Simulation summary

As measured, ZrSe3 (P21/m) has a = 5.415, b = 3.753, c = 9.473 Å (295 K, powder X-ray diffraction, on the paper's own axes). At the r²SCAN+D3(BJ) level, monoclinic ZrSe3 (P21/m) (-0.75% [100] uniaxial strain) shows a lattice constant a of 5.385 Å, a lattice constant b of 3.762 Å, a lattice constant c of 9.485 Å, a density of 5.719 g/cm³, a mean distance to the nearest neighbour of 2.540 Å and a shortest distance from Se to its first shell of neighbours of 2.346 Å.